Computed values

crystal, space group, functional, calculated bandgap [eV], experiment
MoSSe, "Cm, no. 8", HSE06@PBE, 1.2, "MoSSe (P3m1): band gap 1.96 eV (film, 1 layer, 13 K, scanning tunnelling spectroscopy)"